r²SCAN run on TiFe3Si2 (space group P-3m1) finished: enthalpy of formation = -0.45 eV atom⁻¹
HSE run on Li3Sc4Ni4Zn3Sb7 (space group R3) finished: calculated direct band gap = 0.68 eV, mass density = 6.06 g cm⁻³
r²SCAN run on AuGe₅Te₄ (space group R-3m, #166) finished: enthalpy of formation = 0.06 eV atom⁻¹
r²SCAN run on YHfTaO₆(11-22) surface (space group P312, #149) finished: E_surf = 1.17 J/m²
HSE run on BiTeF (space group P4/nmm, #129) finished: calculated direct band gap = 0.87 eV
r2SCAN+U run on Gd₂CuTiO₆ (space group P2₁/m, #11) finished: B_0 = 172 GPa
HSE run on ordered Sc₀.₅In₀.₅N (space group P-6m2, #187) finished: calculated bandgap energy = 1.20 eV
r2SCAN, for the best-conducting or the mean polarisation run on Cu₅Zn₂Al₅ (space group R-3m, #166) (remark: above a zero of ε1 at 1.82 eV that is too damped to count) finished: lowest plasmon energy for the most conductive or the average polarisation = 15.68 eV
GGA-PBEsol run on NiBeSi(210) surface (space group Pnma, #62), no spin finished: E_surf = 1.53 J/m²
r²SCAN run on ErScZr2Ru4 (space group P4/mmm) finished: B_0 = 170 GPa
r²SCAN run on Pt₂AlO₂ (space group P-3m1, #164) finished: enthalpy of formation = -1.57 eV atom⁻¹
HSE run on YTaRu₄Sn₂ (space group I4₁/amd, #141) finished: calculated bandgap energy = 0.46 eV
r²SCAN run on InGa₁₂AlN₁₄ (space group P3, #143) finished: B_0 = 193 GPa
Meep, on r2SCAN with the gap of HSE06 run on SnIF (space group P2₁, #4) finished: WGP extinction ratio at 248 nm = 45.9 dB, optical transmission through the wire-grid polarizer (WGP) at 248 nm = 39 %
r2SCAN+rVV10 run on LiGaGe₂Si₅As₂ (space group P31m, #157) finished: net spin moment = 0.00 μB per atom
DFT-LDA run on BaNiO₃ (space group P6₃cm, #185) finished: volume = 12.5 Å3/atom; vs experimental value: BaNiO3 (P63mc): volume 13.20 Å³/atom (diffraction)
r²SCAN run on Mn₂Ni₈Ga₄AlSi (space group R-3m, #166) finished: net spin moment = 0.00 μB per atom
r2SCAN+rVV10 run on Ca2Ta2O6F (space group Fd-3m), (211) surface (remark: perhaps lowered by a distortion) finished: E_surf = 1.16 J/m²
r2SCANh run on AgCuO₂ (space group I4₁/a, #88) finished: calculated bandgap energy = 0.82 eV
GGA-PBEsol run on Pd₂Ag₁₁Zn₇(100) surface (space group P4/mmm, #123) finished: E_surf = 1.21 J/m²
r2SCAN+rVV10 run on Ag₂HgZn₂ (space group I4/mmm, #139) finished: enthalpy of formation = 0.03 eV atom⁻¹
r²SCAN run on BaSiI (space group I-42m, #121) finished: net spin moment = 0.00 μB per atom
r²SCAN run on PbS (space group P4/ncc, #130) finished: minimum directional electron effective mass = 0.15 m₀, largest principal value of the conduction-band effective mass tensor = 0.99 m₀, vertical energy gap from the conduction band edge to the next band up = 0.16 eV, smallest vertical gap to the next band up among states near the conduction band edge = 0.00 eV, energy separation between the CBM and the opposite-spin conduction band edge = 0.00 eV, effective hole mass m_h* along the direction of smallest mass = 0.29 m₀; vs experimental value: PbS (Fm-3m): hole mass 0.1 m_e (approximate); PbS (halite, Fm-3m): electron mass 0.16 m_e
Meep, on r2SCAN run on Re₃CoO (space group P-3m1, #164), gap: HSE06, wavelength: 365, period: 100, width: 30, height: 150 finished: WGP extinction ratio at 365 nm = 47.8 dB, optical transmission through the wire-grid polarizer (WGP) at 365 nm = 60 %
r²SCAN run on MgTiTaN₃ (space group P6₃mc, #186) finished: calculated bandgap energy = 0.00 eV
r²SCAN run on ZrSn₂O₆ (space group P4₂/mnm, #136), temperature: 300 finished: κ_L along the highest-κ direction at room temperature (r2SCAN, BTE) = 29.58 W/m·K, direction-averaged phonon thermal conductivity of the isotopically pure crystal at room temperature from the Boltzmann transport equation with r2SCAN = 25.98 W/m·K, four-phonon (4ph) share of scattering among the phonons responsible for heat transport at room temperature from the Peierls–Boltzmann equation in r2SCAN = 3.8 %, thermal-conductivity-weighted median phonon mean free path at room temperature from r2SCAN BTE calculations = 78.9 nm, κ_lat along the a axis at room temperature from the phonon Boltzmann equation in r2SCAN = 22.74 W/m·K, r2SCAN lattice thermal conductivity κ_L in the b direction at room temperature from the phonon Boltzmann equation = 22.74 W/m·K
r²SCAN run on Rh₃Zn₂Al (space group Cmmm, #65) finished: mass density = 9.75 g cm⁻³, decomposition energy (negative if stable) = 5 meV atom⁻¹, cohesive energy (E_coh) = 4.53 eV atom⁻¹, DOS at E_F = 0.34 per eV per atom
optB86b-vdW run on Ba6O5 (space group P4/mmm) finished: volume = 23.2 Å3/atom
r2SCAN+rVV10 run on CsIn₂SbAs(01-18) surface (space group R-3m, #166) finished: E_vac − E_F = 3.77 eV
HSE run on Cs₂Tl₈Al₁₀HfGe₉O₄₀ (space group P-4, #81) finished: static dielectric constant κ = 12.7
r2SCAN+rVV10 run on Sb₄Te₄SeS (space group R-3m, #166) finished: mass density = 6.00 g cm⁻³, decomposition energy (negative if stable) = 2 meV atom⁻¹, cohesive energy (E_coh) = 2.87 eV atom⁻¹
Boltzmann equation in r2SCAN+U run on NiPd4O5 (space group P42/m), temperature: 300 finished: mean relative phonon linewidth at room temperature (BTE, r2SCAN+U) = 0.50 %, proportion of κ_lat due to intermode phonon tunnelling at room temperature (Boltzmann transport, r²SCAN+U) = 1.00 %